DFT results

compound & space group & system & method & remark & result & lab value \\
\hline
W$_{2}$F$_{5}$ & C2/c, monoclinic & - & DFT (PBEsol) & - & volume per atom 13 A^3/atom & - \\
LiDyPd$_{4}$ & F-43m, cubic & -0.75% (001) biaxial strain & DFT (PBEsol) & - & electronic DOS in a window of about ±0.2 eV centered on the Fermi energy 3.239 states/eV per atom; spin polarisation near the Fermi level -81.69 %; highest spin moment of any atom 4.661 μ_B; elastic strain energy 0.639 meV per atom; average in-plane stress (σ$_{xx}$ + σ$_{yy}$)/2 (tensile > 0) -0.953 GPa & - \\
Ba$_{2}$TiSnO$_{6}$ & Pmm2, orthorhombic & +1% (010) biaxial strain & DFT (PBEsol) & - & d$_{max}$ from Sn to its first coordination shell 2.077 Å; out-of-plane strain ε$_{⊥}$ for the (010) orientation -0.625 % & - \\
SnGeSe4 & Cmmm & - & DFT (PBE) & - & volume per atom 27 A^3/atom & - \\
Sn$_{3}$Se$_{5}$Te & - & isolated sheet & DFT (PBEsol) & doubtful: the gap is so narrow that the bands may be crossed or inverted & computed energy gap 0.0 eV & - \\
β-Si3N4 & P63/m & +2.25% biaxial strain in the (0001) plane & DFT (PBEsol) & - & volume per atom 11 A^3/atom & unstrained Si3N4 (P63/m): volume = 10.39 Å³/atom (200 K, diffraction) \\
SrPbZr$_{2}$O$_{6}$ & Pmm2, orthorhombic & -0.8% (010) biaxial strain & DFT (PBEsol) & - & computed energy gap 3.3 eV & - \\
Si$_{2}$GeO$_{6}$ & C222, orthorhombic & - & BLYP & - & electron band mass 1.47 m_e & - \\